{"compound": "tetragonal RuPtCo4Si6", "space_group": "I-42m, No. 121", "method": "PET-OMat-S (machine-learned potential)", "energy of formation [eV per atom]": -0.31}
{"compound": "rock-salt zirconium(III) nitride", "system": "under 10 GPa", "method": "DFT-LDA", "volume [Å³ per atom]": 11.2, "measured": "ZrN (Fm-3m) at ambient pressure: volume = 11.99 Å³/atom (diffraction)"}
{"compound": "B4 magnesium selenide", "method": "DFT (PBEsol)", "volume [Å³ per atom]": 26.1}
{"compound": "matlockite-type CaFCl", "method": "HSE06 hybrid DFT", "calculated smallest direct gap [eV]": 7.254}
{"compound": "orthorhombic SiGe", "space_group": "Pmm2, No. 25", "method": "GFN1-xTB (tight binding)", "volume [Å³ per atom]": 23.1}
{"compound": "monoclinic Ba2SrTi3O9", "space_group": "Cm, No. 8", "system": "biaxially strained by -1% in the (001) plane", "method": "DFT (PBE)", "remark": "doubtful", "hole mass (harmonic mean over directions) [m_e]": 1.445}
{"compound": "hexagonal InC", "space_group": "P63/mmc, No. 194", "method": "MACE-MPA-0 (machine-learned potential)", "remark": "without LO-TO splitting", "top optical phonon [cm⁻¹]": 300}
{"compound": "2H-SiC", "space_group": "P63mc", "system": "-1% uniaxial strain along [11-20]", "method": "DFT (PBEsol)", "energy relative to the unstrained cell [meV/atom]": 1.582, "uniaxial stress, positive in tension [GPa]": -4.874}
{"compound": "rhombohedral Ca3Zn2O5", "space_group": "R-3m, No. 166", "method": "MACE-MPA-0 (machine-learned potential)", "elastic constant C44 [GPa]": 48.82}
{"compound": "orthorhombic CuBiBr4", "space_group": "Cmmm, No. 65", "method": "rVV10+U", "mean electron mass [electron masses]": 0.34}
{"compound": "monoclinic W3MoSe4Te4", "space_group": "Pm, No. 6", "system": "ε_[100] = +1.2%, uniaxial", "method": "DFT-LDA", "calculated band gap [eV]": 0.78}
{"compound": "Mg6AlSn", "space_group": "P-6m2", "system": "+0.75% biaxial strain in the (11-20) plane", "method": "DFT-LDA", "calculated band gap [eV]": 0.00}
{"compound": "hexagonal Pt3In2", "space_group": "P63/mmc, No. 194", "system": "ε_[0001] = -1.5%, uniaxial", "method": "DFT (PBEsol)", "energy relative to the unstrained cell [meV/atom]": 2.741, "uniaxial stress, positive in tension [GPa]": -3.189}
{"compound": "orthorhombic InGaSbAs", "space_group": "Pmm2, No. 25", "method": "PET-OMat-S (machine-learned potential)", "energy of formation [eV per atom]": -0.17}
{"compound": "rhombohedral Sb2SSeTe", "space_group": "R3m, No. 160", "method": "PBE+D3", "bulk modulus [GPa]": 39}
{"compound": "tetragonal Ti2PdZn", "space_group": "P4/mmm, No. 123", "method": "DFT (PBEsol)", "energy of formation [eV per atom]": -0.35}
{"compound": "LaPbAlTiO6", "space_group": "F-43m", "method": "DFT-LDA", "calculated band gap [eV]": 2.52}
{"compound": "rhombohedral CoAlO3", "space_group": "R-3, No. 148", "system": "under 3 GPa", "method": "MS2", "calculated smallest direct gap [eV]": 2.765}
{"compound": "rhombohedral RhCo4Ni2", "space_group": "R3m, No. 160", "system": "biaxially strained by +3% in the (0001) plane", "method": "DFT (PBE)", "strain normal to the (0001) plane [%]": -1.740}
{"compound": "TlGaP2", "space_group": "R3m", "method": "MACE-MPA-0 (machine-learned potential)", "bulk modulus [GPa]": 66}
{"compound": "rhombohedral Mg2TiGeO6", "space_group": "R3, No. 146", "system": "ε_[0001] = +0.5%, uniaxial", "method": "DFT-LDA", "volume [Å³ per atom]": 9.7}
{"compound": "InGa5AsSb5", "space_group": "Pmm2", "method": "DFT (PBEsol)", "energy of formation [eV per atom]": -0.12}
{"compound": "rhombohedral Ge3Bi2Te6", "space_group": "R3m, No. 160", "system": "(0001) biaxial strain, ε_∥ = +1.6%, ε_⊥ = 0", "method": "rev-vdW-DF2", "mean distance to the nearest neighbour [Å]": 2.982, "shortest distance from Te to its first shell of neighbours [Å]": 2.864, "longest distance from Te to its first shell of neighbours [Å]": 3.329}
{"compound": "cubic KSrLaWO6", "space_group": "F-43m, No. 216", "method": "HSE06@PBE", "calculated band gap [eV]": 4.25}
{"compound": "tetragonal ZnGeAl", "space_group": "P4mm, No. 99", "system": "in the ZnLiAl lattice", "method": "revTPSS", "calculated band gap [eV]": 0.00}
{"compound": "hexagonal SmCo2Al3", "space_group": "P6/mmm, No. 191", "system": "(0001) biaxial strain, ε_∥ = +1.5%, ε_⊥ = 0", "method": "r2SCAN meta-GGA", "calculated band gap [eV]": 0.00}
{"compound": "orthorhombic CaFeOS", "space_group": "Cmcm, No. 63", "method": "MACE-MPA-0 (machine-learned potential)", "remark": "without LO-TO splitting", "top optical phonon [cm⁻¹]": 580}
{"compound": "PbSnO2", "system": "nanosheet, +1% in-plane uniaxial strain perpendicular to the shortest lattice vector", "method": "MACE-MPA-0 (machine-learned potential)", "energy relative to the unstrained cell [meV/atom]": 0.134, "uniaxial stress, positive in tension [N/m]": 0.104}
{"compound": "tetragonal HgZn2PSb", "space_group": "P4mm, No. 99", "method": "DFT (PBE)", "remark": "doubtful: it includes the strain energy of another functional's geometry", "energy of formation [eV per atom]": 0.13}
{"compound": "orthorhombic GeSi7", "space_group": "Pmm2, No. 25", "system": "+3% shear deformation between [100] and [010]", "method": "AM05", "remark": "without LO-TO splitting", "top optical phonon [cm⁻¹]": 502}
{"compound": "cubic gallium monoarsenide", "method": "DFT (PBE)", "shear modulus (Hill average) [GPa]": 39.66, "Young's modulus (Hill average) [GPa]": 98.13, "energy relative to the wurtzite structure [meV/atom]": -12.22, "measured": "shear modulus = 46.6 GPa, Young's modulus = 117 GPa"}
{"compound": "cubic VPtSi", "space_group": "F-43m, No. 216", "method": "AM05", "density of states within about 0.2 eV of the Fermi level [states/eV per atom]": 0.858, "mean Fermi velocity [10⁵ m/s]": 1.474, "spin polarisation near the Fermi level [%]": 96.89, "largest spin moment on one atom [μB]": 1.089}